Calculated properties

## demicheleite-(Br) (BiSBr) (space group Pnma), on the r2SCAN+rVV10 structure
HLE17 results
theoretical band gap: 2.52 eV
experimental value: band gap 1.95 eV (experimental value quoted from Springer Materials)

## zirconium nickel stannide half-Heusler
HSE06+D3 results
theoretical band gap: 0.63 eV
experimental value: band gap 0.46 eV (activation of high-temperature resistivity)

## BiTaO4 (space group Pnna), on the r2SCAN structure
B3LYP results
theoretical band gap: 4.82 eV
experimental value: BiTaO4 (P-1): band gap 3.06 eV (powder, UV-vis diffuse reflectance)

## thallium lead telluride (Tl$_4$PbTe$_3$) (space group I4/mcm, No. 140), r2SCAN+rVV10 optimized structure
G₀W₀@r2SCAN results
theoretical band gap: 0.62 eV
experimental value: band gap 0.19 eV (tetragonal, single crystal, ellipsometry / UV-vis diffuse reflectance)

## beta-UO3 (space group P21)
r2SCAN+D4 results
theoretical band gap: 1.72 eV
experimental value: band gap 2.17 eV (experimental value quoted from Idriss)

## Ba$_4$B$_{11}$O$_{20}$F (space group Cmc2$_1$, No. 36)
PBE+D3 results
theoretical band gap: 5.09 eV

## iridarsenite (iridium diarsenide), geometry optimized with r2SCAN
an optimally tuned hybrid with spin-orbit coupling results
theoretical band gap: 1.14 eV
experimental value: optical gap 1.0 eV (300 K, direct, approximate)

## orthorhombic BaZn$_2$As$_2$, geometry optimized with r2SCAN
DD-r2SCANH with spin-orbit coupling results
theoretical band gap: 0.80 eV
experimental value: BaZn2As2 (tetragonal ThCr2Si2-type (beta), I4/mmm): band gap 0.23 eV (ceramic, four-probe dc conductivity)

## Cs2ZnGe3Te8 (space group P212121), on the r2SCAN+rVV10 structure
G₀W₀@r2SCAN, plus r2SCAN's shift by spin-orbit coupling results
theoretical band gap: 1.33 eV
experimental value: band gap 1.07 eV (orthorhombic)

## Zn2In2S5 (space group R3m)
HSEsol results
theoretical band gap: 0.92 eV
experimental value: band gap 2.65 eV (IIIa, 77 K, direct, E perpendicular to c, reflection)

## NaCl-type potassium hydride
rVV10 results
theoretical band gap: 3.33 eV

## TlAgTe2 (space group I-4m2)
MS2 results
theoretical band gap: 0.00 eV
experimental value: TlAgTe2 (phase not stated): band gap 0.6 eV

## NaIn(TeO$_3$)$_2$ (space group Pbca, No. 61)
revTPSS results
theoretical band gap: 3.05 eV

## gallium tin sulfide (Ga$_4$SnS$_7$) (space group Pc, No. 7)
SCAN results
theoretical band gap: 2.67 eV
experimental value: band gap 3.1 eV

## tetragonal thallium monoselenide
HSE06+D3 results
theoretical band gap: 0.32 eV
experimental value: band gap 0.74 eV (298 K)

## high-temperature germanium disulphide, r2SCAN+rVV10 optimized structure
PBEsol-1/2 results
theoretical band gap: 3.11 eV
experimental value: GeS2 (amorphous, glass): optical gap 3.2 eV (approximate)